* thortveitite-type Sc2Ge2O7 (#12): r2SCAN splitting between the lowest and next conduction bands at the conduction band minimum 0.53 eV, smallest separation ΔE_min to the next band for near-edge hole states 0.05 eV, effective hole mass mh* along the direction of smallest mass 4.13 m_0, hole effective mass in the heaviest direction 9.96 m_0, energy separation between the VBM and the opposite-spin valence band edge 0.00 eV, energy separation to the next band at the valence band maximum 0.28 eV
* BiZnO3 (#146): r2SCAN average volume per atom 12.7 A^3/atom
* Y2FeCrO6 (P21/c), (211) surface: r2SCAN surface formation energy 1.49 J/m2
* Sr4Zr3TiO12 (#2): r2SCAN high-frequency dielectric constant ε∞ (r2SCAN) 4.54
* MgZnTe2 (#115): strained cells' levels (r²SCAN, without spin-orbit coupling) electron DP constant 3.9 eV
* Ge2Se3 (#166): G0W0 from r²SCAN excited-electron lifetime at 2 eV from one-shot GW 16.3 fs, inelastic mean free path of electrons at 2 eV from one-shot GW 7.2 nm, inelastic mean free path of electrons at 5 eV from one-shot GW 1.3 nm, G0W0 hole lifetime at 2 eV 6.6 fs, hot-hole inelastic mean free path λh at 2 eV from one-shot GW 3.13 nm
* FeAu4 (#87): r2SCAN magnetization M 0.00 μB per atom; vs expt.: FeAu4 (alloy, Fm-3m): saturation moment per atom = 0.52 μB (saturation magnetisation at 5 K)
* HfMoO4(010) surface (#65): r2SCAN surface formation energy 1.03 J/m2
* Sc6As5Se (C2/m): linear response in r²SCAN electron-phonon coupling strength 0.14
* CuMg2V2O8 (#2): r²SCAN+U formation energy from the elements -2.39 eV/atom
* Na3SiTe3 (#14): Boltzmann equation in r²SCAN average frequency-normalised phonon linewidth at 300 K (Boltzmann transport, r2SCAN) 13.00 %
* ScCoAl (#38): r²SCAN, with independent particles k_film(365 nm) 2.44, real part of the film's complex refractive index at 365 nm 1.96
* Mn2CoSn(100) surface (#44): r2SCAN workfunction 3.90 eV
* CaMnB2O5 (#14): r²SCAN+U average volume per atom 10.9 A^3/atom; vs expt.: volume = 10.90 Å³/atom (diffraction)
* Sc2Os12P7 (P-6): r²SCAN with the coupling to phonons γ (r2SCAN) 36.17 mJ/(mol K²)
* Mo7Tc (#229): r²SCAN with the coupling to phonons γ (r2SCAN) 28.34 mJ/(mol K²)